Task: estimate the PET-MAD-S 1.6 (machine-learned potential) result for V5Pt (C2/m).
Answer: Hill shear modulus 65.44 GPa, E_VRH 175.2 GPa, Poisson's ratio (Voigt–Reuss–Hill average) 0.339, isotropic aggregate V_P 5.394 km s⁻¹, speed of sound (shear waves, polycrystal) 2.662 km s⁻¹ and Debye temperature from elastic wave velocities 373.8 K

Q: What does hybrid DFT (HSE06) give for ordered Cu2Sn0.5Si0.5S3 (Cm)?
A: The calculated lowest direct band-gap energy E_dir is 1.547 eV.
Experimentally, Cu2Sn0.5Si0.5S3 (alloy, Cc) has a band gap of 1.4 eV.

Q: What does r²SCAN+D3(BJ) give for ZrSn2S3Se3 (P3m1)?
A: The ΔH_f is -0.9 eV per atom.

Task: estimate the DFT (LDA) result for Ni2SnSb (R-3m) (at the lattice parameters of Au2SnSb).
Answer: average DOS within approximately ±0.2 eV of the Fermi level 0.714 states/eV per atom and mean Fermi speed 5.224 10⁵ m/s

Task: estimate the DFT (PBEsol) result for Ba3Sb2O8 (R-3m) (-1.2% biaxial strain in the (0001) plane).
Answer: ΔE vs. the undeformed cell 1.584 meV/atom and mean in-plane stress (negative in compression) -1.250 GPa

Q: What does DFT (r2SCAN) give for La6P2Se3S (C2)?
A: The average volume per atom is 28 Å3/atom.

Task: estimate the DFT (PBEsol) result for BaPb3O4 (I4mm) (+1.5% [100] uniaxial strain).
Answer: average volume per atom 20 Å3/atom

Task: estimate the hybrid DFT (HSE06) result for Mn3Sn (P4mm) (remark: doubtful).
Answer: ΔH_f 0.0 eV per atom

Task: estimate the PET-OMat-S (machine-learned potential) result for MnCo2In (Fm-3m).
Answer: average volume per atom 13 Å3/atom

Q: What does SG4 give for Au2WS4 (I-42m)?
A: The reciprocal of the direction-averaged inverse hole effective mass is 0.587 mₑ.

Task: estimate the DFT (PBEsol) result for γ-Nb4N3.
Answer: average volume per atom 12 Å3/atom

Q: What does DFT (PBEsol) give for Rb2BiSbO4 (C2) (+3% uniaxial deformation along [100], cell otherwise fixed)?
A: The ε(0) is 12.